DFT results

1. triclinic calcium hafnium oxide (Ca2Hf5O12) (space group P1), non-spin-polarized: GGA-PBE volume 12.8 Å³ per atom
2. monoclinic Rb2Be4SiAs2 (space group P2/m): r²SCAN+rVV10 volume 25.0 Å³ per atom
3. orthorhombic CsCrICl2 (space group Fmmm): r²SCAN+rVV10 volume 30.6 Å³ per atom
4. orthorhombic calcium iridium silicide (Ca2Ir2Si) (space group Immm): r²SCAN volume 19.8 Å³ per atom [expt.: Ca2Ir2Si (C2/c): volume 20.21 Å³/atom (diffraction)]
5. orthorhombic niobium gold hydride (Nb3AuH2) (space group Ama2): r²SCAN volume 12.8 Å³ per atom
6. monoclinic rubidium chromium fluoride (RbCr2F6) (space group P21/c): r²SCAN+U volume 14.6 Å³ per atom
7. cubic lithium iron hydride (LiFeH3) (space group Pm-3m): r²SCAN volume 6.6 Å³ per atom
8. cubic Li7N2I (space group Fd-3m): r²SCAN volume 13.4 Å³ per atom
9. SrPa2O6 (space group P4/mmm): r²SCAN volume 17.7 Å³ per atom
10. tetragonal rubidium zinc phosphide (RbZn4P3) (space group P4/mmm): r²SCANh volume 20.6 Å³ per atom [expt.: volume 20.74 Å³/atom (200 K, diffraction)]
11. rhombohedral radium strontium tungsten oxide (RaSr2WO6) (space group R3m): r²SCAN volume 16.1 Å³ per atom
12. MgBe2H6 (space group Ibam): r²SCAN volume 9.6 Å³ per atom
13. tetragonal thorium zirconium carbide (ThZrC2) (space group I41/amd), non-spin-polarized: r²SCAN volume 16.1 Å³ per atom
14. monoclinic CaP2O4F4 (space group C2/c): r²SCAN+rVV10 volume 12.8 Å³ per atom
15. rhombohedral nickel zirconium sulfide (NiZr3S6) (space group R-3): r²SCAN volume 19.7 Å³ per atom
16. Sr2Ru3Si3 (space group P4/nmm): r²SCAN volume 21.0 Å³ per atom